Calculated properties

Compound, Symmetry, Functional, V/N [A^3/atom], lab value
Al12Bi2Sr6O27, No. 146, r²SCAN, 13.9, -
Sm3CeRb3Se8, No. 166, r²SCAN+rVV10, 33.2, -
HfCu2NaCl8, No. 2, r²SCAN+U+rVV10, 23.7, -
AlRuSi, No. 2, r²SCAN, 13.2, -
PdRh4La2As3, No. 115, r²SCAN, 18.6, -
Pd12TiSb3, No. 123, r²SCAN, 15.9, -
beta-ZrI2, -, r²SCAN+rVV10, 32.2, volume = 31.73 Å³/atom (diffraction)
TiCaLiF6, No. 9, r²SCAN+U, 12.6, -
ZnRu2Mo, No. 225, r²SCAN, 14.0, -
Bi2In3Sr, No. 12, r²SCAN+rVV10, 31.6, -
C4H4N4O2, No. 14, r²SCAN+rVV10, 9.8, -
AlMnNb6, No. 200, r²SCAN, 17.3, -
ZnTa4B, No. 124, r²SCAN, 15.0, -
LuPdIn, P-62m, r²SCAN, 20.7, -
CaZn4, Cmcm, r²SCAN, 18.6, -
La2MgCoSn, P4/mmm, r²SCAN, 26.7, -